compound	symmetry	system	theory	remark	result	experimental value
WMoCuAl5 intermetallic	Cmmm	neutral Mo-on-W antisite defect, biaxial ε_∥ = +1.5%, (110) plane in the ordered lattice's basis, cell size 32 atoms	rev-vdW-DF2	-	density of electronic states g(E) within roughly 0.4 eV on either side of the Fermi level 0.193 states/eV per atom	-
tungsten molybdenum carbide (WMoC)	Pnc2	-	PET-MAD-S 1.6 (machine-learned potential)	-	bulk elastic modulus 294 GPa	-
tungsten molybdenum sulfide (WMoS4)	Pmmn	two-dimensional (2D) nanosheet, 2 ML	HSEsol	-	calculated band gap E_g 1.84 eV	WMoS4 (alloy, P63/mmc): band gap = 2.2 eV (1 layer, 300 K, scanning tunnelling spectroscopy)
Zn4S2SeTe	Cm	-	Stillinger-Weber (force field)	-	bulk elastic modulus 85 GPa	-
Hf3Zr3N4O6	Cm	vanadium incorporated on the Hf sublattice (site 3 of 3), 11.1% V-doped	r²SCAN	-	calculated largest energy gap near the Fermi level 1.032 eV; calculated HOMO-LUMO energy gap ΔE_HL 1.032 eV	-
CeRuPO	P4/nmm	-	GGA-PBEsol	-	net magnetization 0.14 Bohr magnetons per atom	saturation moment per atom = 0.1075 μB (tetragonal ZrCuSiAs type, single crystal, along c, 2 K, SQUID magnetization)
Ti3Rh5	Pbam	Hf substituting for Ti (12-fold site), 8.33% Hf	GGA-PBE	-	unit-cell edge length a 5.430 Å; b 10.54 Å; unit-cell edge length c 4.129 Å; avg. dopant–NN distance (12 neighbors) 2.826 Å; relative variation of the volume per atom 0.970 %	-
vanadium niobium carbide (VNbC2)	R-3m	(10-10) surface, film thickness 3.5 Å	BLYP	-	work function 3.47 eV	-
PdAuSn8	C222	-	revPBE	doubtful: it includes the strain energy of another functional's geometry	E_form -0.11 eV per atom	-
PbSnSSe	R3m	(11-20) surface, film thickness 4.2 Å	GGA-PBEsol	-	E_vac − E_VBM 4.72 eV	-
potassium sodium germanide (KNaGe7)	P3m1	(11-20) surface, film thickness 12.6 Å	DFT-LDA	doubtful: it includes the strain energy of another functional's geometry	surface energy per unit area 0.50 J m-2	-
GeBi2Te4	R-3m	two-dimensional (2D) nanosheet, 2 ML	r2SCAN+rVV10	-	E_vac − E_VBM 5.10 eV	-
Zr6CN3	R3	O substituting for N (site 1 of 3), 1 in 9	GGA-PBE	-	density of electronic states g(E) within roughly 0.4 eV on either side of the Fermi level 0.517 states/eV per atom	-
2H-tungsten telluride	P63/mmc	two-dimensional (2D) nanosheet, 3 ML	r²SCAN	-	electron affinity (EA) 3.69 eV	-
SD-Li2PNO2	-	-	PW91	-	calculated largest energy gap near the Fermi level 5.875 eV; calculated HOMO-LUMO energy gap ΔE_HL 5.875 eV	-
sodium antimonide (NaSb)	P21/c	neutral Na-on-Sb antisite defect (site 2 of 2), 32-site supercell	r2SCAN+D4	-	calculated largest energy gap near the Fermi level 0.470 eV; calculated HOMO-LUMO energy gap ΔE_HL 0.470 eV	undoped NaSb (P21/c): band gap = 0.82 eV
indium metal	R-3m	(10-11) surface, film thickness 5.8 Å	r2SCAN+D3(BJ)	-	work function 4.07 eV	In (phase not stated): work function = 4.12 eV (polycrystal or average over low-index faces)
α-quartz germanium oxide	-	(0001) surface, film thickness 9.4 Å	GGA-PBE	-	E_vac − E_VBM 8.05 eV	-
MoReS2Te2	Imm2	W incorporated on the Mo sublattice, 1 out of 4	RPBE	-	density of electronic states g(E) within roughly 0.4 eV on either side of the Fermi level 0.401 states/eV per atom	-
Zn2SnGeO6	R3	-	SevenNet-0 (machine-learned potential)	-	bulk elastic modulus 146 GPa	-
InAlPAs	R3m	(11-20) surface, film thickness 8.2 Å	PBE+D3(BJ)	-	E_vac − E_VBM 5.32 eV	-
silver lutetium boride (Ag2LuB6)	Cmmm	-	GGA-PBEsol	-	theoretical density 8.136 g/cm^3; average nearest-neighbor distance ⟨d_NN⟩ 2.026 Å; unit-cell edge length a 3.131 Å; b 15.75 Å; unit-cell edge length c 3.772 Å; mean nearest-neighbour (NN) distance of silver for a coordination number of 12 2.584 Å	-
hafnium titanium nitride (HfTi2N3)	I4/mmm	-	r²SCAN	-	density of electronic states g(E) within roughly 0.4 eV on either side of the Fermi level 0.371 states/eV per atom	-
SiSn	F-43m	(110) surface, 10.7 Å film, hydrogen-capped	GGA-PBE	-	calculated band gap E_g 0.95 eV	-
RbSn2AsBr2	P-6m2	S incorporated on the Br sublattice, 1 out of 8	SCAN	doubtful: it includes the strain energy of another functional's geometry	substitution energy 0.90 eV	-
magnesium zinc oxide (MgZnO2)	P3m1	neutral Zn vacancy defect, 36-site supercell	GGA-PBE	-	total magnetic moment per cell 2 Bohr magnetons; largest local magnetic moment (spin contribution) 0.265 Bohr magnetons	-
1T-tantalum(IV) sulfide	-	-	PBE+D3(BJ)	-	V/N 18.5 Å^3/atom	TaS2 (Fmm2): volume = 35.06 Å³/atom (diffraction)
NiCuAl intermetallic	P3m1	(11-20) surface, film thickness 5.3 Å	GGA-PBEsol	-	density of electronic states g(E) within roughly 0.2 eV on either side of the Fermi level 0.548 states/eV per atom	-
hafnium orthosilicate	Cmmm	Zr incorporated on the Hf sublattice, 1 out of 4	PET-OMAD-S (machine-learned potential)	-	substitution energy 0.43 eV	-
M'-type yttrium orthotantalate	-	(010) surface, film thickness 5.5 Å	HSE06@PBE	-	electron affinity (EA) 2.25 eV	-
MgCd	Pmma	(110) surface, 4.1 Å film	r²SCAN	doubtful: it includes the strain energy of another functional's geometry	surface energy per unit area 0.80 J m-2	-
InAlN2	-	(010) film, about 12 Å thick (on the ordered crystal's own axes), with Ga for the outermost In	GGA-PBEsol	-	calculated direct gap E_g,dir 1.518 eV	-